Computed values

Calculations on 2H-MoTe$_{2}$ in P6$_{3}$/mmc, No. 194 ([0001] axis strained by +2%, remaining dimensions unchanged) with vdW-DF-cx yield a theoretical VBM–CBM gap of 0.9 eV. Experimentally, unstrained MoTe2 (2H, P63/mmc) has a band gap of 1.0 eV.

Calculations on RuW in Pmma, No. 51 with HISS yield a theoretical VBM–CBM gap of 0.0 eV. Experimentally, RuW (phase not stated) has a band gap of 0 eV (a metal, no gap).